formula; space group; functional; largest driving force per Co atom to decompose in water at pH 14 from −0.2 to 0.2 V [eV]
GaCoHf; #189; derived from a Pourbaix diagram (r2SCAN, with tabulated energies of ions and oxides); 8.326